Calculated properties

PtTe2 [Pa-3, no. 205] / DFT (LDA) (remark: doubtful: it includes the strain energy of another functional's geometry) / formation energy -0.3 eV atom⁻¹ [observed: PtTe2 (P-3m1): formation enthalpy -14 kcal/mol, or -0.202 eV/atom (298 K)]
Ca2O6SbY [Fm-3m, no. 225] / MACE-MPA-0 (machine-learned potential) / formation energy -2.7 eV atom⁻¹
Ge2Pt2Y [P4/nmm, no. 129] / DFT (r2SCAN) (remark: doubtful: it includes the strain energy of another functional's geometry) / formation energy -0.9 eV atom⁻¹
Al2Ir [Fm-3m, no. 225] / SCAN+rVV10 / formation energy -0.9 eV atom⁻¹
Ca3MgFe2O9 [P-3m1] / hybrid DFT (HSE06) / formation energy -2.0 eV atom⁻¹
Co5Si3U [P4/mmm, no. 123] / hybrid DFT (HSE06) (remark: doubtful: it includes the strain energy of another functional's geometry) / formation energy -0.5 eV atom⁻¹
AsBr4Rb [C2, no. 5] / DFT (LDA) (remark: doubtful: it includes the strain energy of another functional's geometry) / formation energy -1.1 eV atom⁻¹
Fe2NiPd3Pt2 [Pmm2, no. 25] / DFT (PBEsol) / formation energy -0.1 eV atom⁻¹
coesite (O2Si) / DFT (PBEsol) / formation energy -2.9 eV atom⁻¹ [observed: formation enthalpy -907.6 kJ/mol (coesite, 298 K, assessed for consistency with phase equilibria)]
Ir2YZn3 [P6/mmm, no. 191] / DFT (PBEsol) / formation energy -0.4 eV atom⁻¹
C3Si2Sn7 [Cm, no. 8] / DFT (r2SCAN) / formation energy 0.6 eV atom⁻¹
AsS4Y6 [Cmcm, no. 63] / DFT (PBEsol) / formation energy -1.9 eV atom⁻¹
BePRb [P63/mmc, no. 194] / MACE-MPA-0 (machine-learned potential) / formation energy -0.4 eV atom⁻¹
M-type O4TaY / DFT (r2SCAN) (remark: doubtful: it includes the strain energy of another functional's geometry) / formation energy -3.6 eV atom⁻¹ [observed: formation enthalpy -2067 kJ/mol (powder, 298 K, oxide melt solution calorimetry)]
TiNb2Pt4Al [R-3m] / PET-OMat-S (machine-learned potential) / formation energy -0.6 eV atom⁻¹
Al2Ga2N5Sc [I-4m2, no. 119] / hybrid DFT (HSE06) / formation energy -1.2 eV atom⁻¹